[PBE] Ba2 O6 Sc1 Ta1 (P4/mmm, tetragonal), on the lattice of Ba2AlTaO6: theoretical min. direct gap = 1.035 eV; vs observed: unstrained Ba2 O6 Sc1 Ta1 (Fm-3m): band gap = 4.66 eV (powder, diffuse reflectance)
[PET-OMat-S (machine-learned potential)] Ge3 Hf3 N8 (P-6, hexagonal): bulk modulus K = 140 GPa
[r2SCAN+D3(BJ)] Se2 Si1 (I-42d, tetragonal) (remark: without LO-TO splitting): ω_max(Γ) = 452 cm⁻¹; vs observed: Se2 Si1 (bulk chain structure of edge-sharing tetrahedra, Ibam): highest zone-centre phonon = 515 cm⁻¹ (Raman)
[PBE+D3(BJ)] Ag1 Bi1 Cl1 Sb1 (R3m, rhombohedral), at 1 GPa (remark: doubtful): hole eff. mass (directional harmonic avg.) = 0.198 m_0